Computed values

rhombohedral Zn2Ti3O8 (space group R-3m, rhombohedral) was studied in PBEsol, where its calculated smallest direct gap equals 2.125 eV.
Within r2SCAN, orthorhombic ZrGeTe4(110) surface (space group Cmc2_1, orthorhombic) (7.7 Å slab) is found to have a calculated smallest direct gap of 0.568 eV.
trigonal MgZn2S2Se (space group P3m1, trigonal) was studied in HSE06@PBE, where its calculated smallest direct gap equals 2.648 eV.
Within HSE06, monoclinic SnGeS3 (space group P2_1/c, monoclinic) is found to have a calculated smallest direct gap of 2.403 eV. In experiments on it, the band gap is 2.23 eV.
Within LDA, a nanosheet of orthorhombic GeSe (thickness 1 layer) is found to have a calculated smallest direct gap of 1.142 eV. When GeSe (Pnma) is measured, the smallest direct gap is 1.52 eV (nanostructure, 4 layers, diffuse reflectance).
A nanosheet of orthorhombic SnO (space group Pmn2_1, orthorhombic) (thickness 1 layer) was studied in HSE06+D3(BJ)-ATM, where its calculated smallest direct gap equals 3.671 eV. When bulk SnO (P4/nmm) is measured, the smallest direct gap is 2.27 eV.
A nanosheet of rhombohedral Sb2Se2Te (space group R3m, rhombohedral) (2L) was studied in HSE06, where its calculated smallest direct gap equals 0.637 eV.
The (100) surface of InGaN2 (space group Pmn21) (8.5 Å film) was studied in HSE06@PBE, where its calculated smallest direct gap equals 1.695 eV. Measurements on In0.5Ga0.5N (alloy, wurtzite, P63mc) find a band gap of 1.75 eV (film, 295 K, optical absorption).
Within HSE06, the (10-10) surface of HgS (space group P63mc) (11.0 Å film) is found to have a calculated smallest direct gap of 1.174 eV. In experiments on bulk HgS (α (cinnabar, hexagonal), P3121), the band gap is 2.0 eV.
Within LDA, monoclinic ZrSn2S6 (space group C2/m, monoclinic) is found to have a calculated smallest direct gap of 0.632 eV.
Within PBEsol, orthorhombic KNa2Cl3(010) surface (space group Immm, orthorhombic) (14.8 Å slab) is found to have a calculated smallest direct gap of 4.932 eV.
A nanosheet of rhombohedral Ga2TeSe (space group R3m, rhombohedral) (3L) was studied in HSE06@PBE, where its calculated smallest direct gap equals 1.218 eV. Measurements on GaTe0.5Se0.5 (alloy, monoclinic, C2/m) find a band gap of 1.8 eV (nanostructure, photoluminescence).
3C-AlN(110) surface (4.6 Å slab) was studied in HSE06@PBE, where its calculated smallest direct gap equals 3.421 eV. In the lab, AlN (F-43m) shows a smallest direct gap of 5.93 eV (film, spectroscopic ellipsometry).
Within HSE06@PBE, the (010) surface of SnGeO4 (space group Cmmm) (6.6 Å film) is found to have a calculated smallest direct gap of 2.679 eV.
trigonal Al2NP(11-20) surface (space group P3m1, trigonal) (5.2 Å slab) was studied in HSE06, where its calculated smallest direct gap equals 2.474 eV.
Within PBE0@PBE, tetragonal SnSi2 (space group I-4m2, tetragonal) is found to have a calculated smallest direct gap of 1.414 eV.